* orthorhombic BeSiN2 [Pna21]: r2SCAN+rVV10 single-crystal elastic constant C33 546 GPa, single-crystal elastic constant C44 167 GPa, single-crystal elastic constant C66 196 GPa
* pyrope (Al2Mg3Si3O12): r2SCAN+D4 single-crystal elastic constant C33 307 GPa, single-crystal elastic constant C44 95.1 GPa, single-crystal elastic constant C66 95.1 GPa [measured: C44 92 GPa (pyrope, single crystal, 298 K, adiabatic)]
* rock-salt EuSe: r2SCAN+rVV10 single-crystal elastic constant C33 132 GPa, single-crystal elastic constant C44 24.3 GPa, single-crystal elastic constant C66 24.3 GPa [measured: C44 22.8 GPa (NaCl type, single crystal)]
* calcite-type FeCO3: PBE single-crystal elastic constant C33 128 GPa, single-crystal elastic constant C44 32.5 GPa, single-crystal elastic constant C66 52.8 GPa [measured: C33 125 GPa (by Brillouin spectroscopy), C44 41 GPa (by Brillouin spectroscopy), C66 59 GPa (give or take 3, by Brillouin spectroscopy)]